{"compound": "Mg8Ag6AlIn", "space_group": "I4/mmm", "method": "HSE06 hybrid DFT", "calculated band gap [eV]": 0.00}
{"compound": "AgBiSe₂", "space_group": "R3m", "method": "MN15", "calculated band gap [eV]": 3.31, "measured": "AgBiSe2 (P-3m1): band gap 0.6 eV (at an unstated temperature)"}
{"compound": "AuGaZr", "space_group": "P6₃/mmc", "method": "optB88-vdW", "calculated band gap [eV]": 0.00}
{"compound": "Ca₂CdO₃", "space_group": "C2/c", "method": "HSE06 hybrid DFT", "calculated band gap [eV]": 3.46}
{"compound": "BCSc₆Si₂", "space_group": "C2/m", "method": "TM", "calculated band gap [eV]": 0.00}
{"compound": "F₆MoRa", "space_group": "R-3m", "system": "(11-20) biaxial strain, ε = +2%", "method": "r2SCANh", "calculated band gap [eV]": 1.65}
{"compound": "CoFeMn", "space_group": "Pnma", "system": "-1% [010] uniaxial strain", "method": "HSE06 hybrid DFT", "calculated band gap [eV]": 0.00}
{"compound": "Ag₂BaO₂", "space_group": "I4₁/amd", "method": "rSCAN", "calculated band gap [eV]": 2.10}
{"compound": "Na2CuPS4", "space_group": "I-42m", "method": "HSE06 hybrid DFT", "calculated band gap [eV]": 2.48}
{"compound": "XeF2", "space_group": "I4/mmm", "system": "-1.5% uniaxial strain along [001]", "method": "r2SCAN+rVV10", "calculated band gap [eV]": 3.49}
{"compound": "CoNi₆PtSi₈", "space_group": "Pm", "system": "(001) biaxial strain, ε = -1%", "method": "r2SCAN+rVV10", "calculated band gap [eV]": 0.00}
{"compound": "Br₄Cs₂Mn", "space_group": "I4/mmm", "method": "HSE06 hybrid DFT", "remark": "not the ground state", "calculated band gap [eV]": 3.72}
{"compound": "W4V3", "space_group": "R-3m", "method": "HSE06 hybrid DFT", "calculated band gap [eV]": 0.00}
{"compound": "CO₃Pb", "space_group": "Pmmn", "system": "lattice parameters set to BaCO₃ values", "method": "LAK", "calculated band gap [eV]": 3.77, "measured": "unstrained CO3Pb (Pnma): band gap 4.4 eV"}
{"compound": "Al2Se3", "space_group": "Pna21", "method": "PBE0", "calculated band gap [eV]": 2.54, "measured": "Al2Se3 (α): band gap 3.1 eV"}
{"compound": "Hg3Sn3Se4Te2", "space_group": "C2/m", "system": "on the lattice of Pb3Sn3Se4Te2", "method": "HSE06 hybrid DFT", "calculated band gap [eV]": 0.00}
{"compound": "Ag₃Pt₂Ti₃", "space_group": "R-3m", "method": "HSE06 hybrid DFT", "calculated band gap [eV]": 0.00}
{"compound": "wurtzite AlAs", "space_group": "P63mc", "system": "+2% uniaxial strain along [0001]", "method": "GW (G0W0@PBE)", "calculated band gap [eV]": 2.16, "measured": "unstrained AlAs (F-43m): band gap 2.16 eV (298 K)"}
{"compound": "SSe₅Si₄", "space_group": "C2/m", "method": "r2SCAN meta-GGA", "calculated band gap [eV]": 0.00}
{"compound": "In2SnTe", "space_group": "I-42d", "method": "DFT (PBEsol)", "calculated band gap [eV]": 0.00}
{"compound": "AgInSe₂", "space_group": "P4₂/m", "system": "ε = +1% along [100], all other strain components zero", "method": "DFT (PBEsol)", "calculated band gap [eV]": 2.00, "measured": "unstrained AgInSe2 (chalcopyrite, I-42d): band gap 1.24 eV (300 K)"}
{"compound": "C12H10N2Te2", "space_group": "P1", "system": "at 4.5 GPa", "method": "HISS", "calculated band gap [eV]": 2.23}
{"compound": "Pt5Ni", "space_group": "P4/mmm", "system": "spins alternating (110) planes", "method": "DFT-LDA", "calculated band gap [eV]": 0.00}
{"compound": "AsClS", "space_group": "P-1", "system": "lattice parameters set to AsSBr values", "method": "HSE06+D3(BJ)", "calculated band gap [eV]": 2.48}